{"compound": "MnP-type platinum silicide", "observed": "a = 5.61, b = 3.6, c = 5.95 Å (powder, X-ray diffraction, on the paper's own axes)", "method": "r2SCAN", "a [Å]": 5.617, "cell parameter along the b axis [Å]": 3.605, "lattice parameter c [Å]": 5.958}